Na4Be3Si3As2 (Pmm2)
functional: r2SCAN+rVV10
net magnetic moment μ: 0.00 Bohr magnetons per atom

LiNiFe₄O₈ (#160)
functional: r2SCAN+U
net magnetic moment μ: 0.50 Bohr magnetons per atom

Li₂ZnSiO₄ (#31)
functional: evGW0 from PBE
lowest direct quasiparticle bandgap at the evGW₀ level: 7.33 eV

KPtAs (#187)
functional: r2SCAN
heat of formation: -0.52 eV/atom

BaPbF6 (R-3)
functional: r2SCAN
K0: 43 GPa

CaY₂HfO₆ (#8)
functional: HSE06
net magnetic moment μ: 0.00 Bohr magnetons per atom

MgFe3B8O16 (P-4)
functional: r2SCAN+U
maximum local magnetic moment: 3.43 Bohr magnetons
net magnetization: 0.20 T
energy gain of the FM state over the most stable alternative spin configuration: -11 meV per magnetic atom

Sc₃SeBr₇ (#156)
functional: r2SCAN+rVV10
net magnetic moment μ: 0.00 Bohr magnetons per atom

Tl₂AgSbSe₃ (#198)
functional: r2SCAN+rVV10
modulus of rigidity (G): 7 GPa
tensile modulus: 20 GPa

Cs₂RbHgF₅ (#140)
functional: r2SCAN
density: 5.21 g/cc
decomposition energy (negative if stable): 100 meV atom⁻¹
crystal binding energy relative to isolated atoms: 3.19 eV/atom

CsKGe2Cl6 (Fm-3m)
functional: HSE06
calculated minimum vertical gap between the valence and conduction bands: 1.17 eV

RbTaBr₆ (#216)
functional: HSEsol
heat of formation: -1.28 eV/atom

V₄C₃ (#221)
functional: r2SCAN
modulus of rigidity (G): 145 GPa
tensile modulus: 367 GPa

Mn₅Fe₄Si₃ (#164)
functional: r2SCAN
volume per atom: 11.3 Å^3/atom

Hf₃InH (#221)
functional: PBE
heat of formation: -0.23 eV/atom

K₅V₄Mo₇O₃₁ (#38)
functional: r2SCAN
volume per atom: 12.1 Å^3/atom

alpha-Cr₂O₃
functional: PBE+U
net magnetic moment μ: 0.00 Bohr magnetons per atom

LiHfPtIn (#216)
functional: rev-vdW-DF2
net magnetic moment μ: 0.00 Bohr magnetons per atom

Tl₃CoCl₆ (#14)
functional: r2SCAN+U
heat of formation: -1.05 eV/atom

perovskite KVF3 (Pm-3m), transition: Néel
functional: r2SCAN+U fit to orders, mean field
MFA antiferromagnetic transition temperature T_N by energy-mapping analysis: 140 K

LaPtB (#198)
functional: r2SCAN
volume per atom: 18.4 Å^3/atom

Tl₃NbS₄ (#217)
functional: r2SCAN+rVV10
density: 6.22 g/cc
decomposition energy (negative if stable): -38 meV atom⁻¹
crystal binding energy relative to isolated atoms: 4.04 eV/atom

Nb2V3Si3B (Cmcm)
functional: r2SCAN
density: 6.13 g/cc
decomposition energy (negative if stable): 5 meV atom⁻¹
crystal binding energy relative to isolated atoms: 5.95 eV/atom
N(EF): 0.53 per eV per atom

Th3Sc (Pm-3m)
functional: r2SCAN
K0: 54 GPa

MgSO₄ (#7)
functional: PBE
volume per atom: 17.7 Å^3/atom
lab value: MgSO4 (Pnma): volume = 11.35 Å³/atom (diffraction)

CrFe₅N₂ (#5)
functional: PBE
maximum local magnetic moment: 2.06 Bohr magnetons
net magnetization: 1.29 T
abs(P(EF)): 52 %

Lu₃AgAu₂In₃ (#189)
functional: r2SCAN
modulus of rigidity (G): 39 GPa
tensile modulus: 102 GPa

W₂TcIr (#25)
functional: r2SCAN
density: 18.18 g/cc
decomposition energy (negative if stable): 196 meV atom⁻¹
crystal binding energy relative to isolated atoms: 7.33 eV/atom
N(EF): 0.82 per eV per atom

KMnCl3 (Pm-3m)
functional: r2SCAN+U
density: 2.62 g/cc
decomposition energy (negative if stable): 22 meV atom⁻¹
lab value: KMnCl3 (tetragonal perovskite): density = 2.67 g/cm³ (flotation in toluene)

BaAgF₆ (#2)
functional: r2SCAN
net magnetic moment μ: 0.00 Bohr magnetons per atom

LiMnO₄ (#63)
functional: PBE
heat of formation: -1.50 eV/atom

Eu2RhPd (Fm-3m)
functional: r2SCAN
heat of formation: -0.49 eV/atom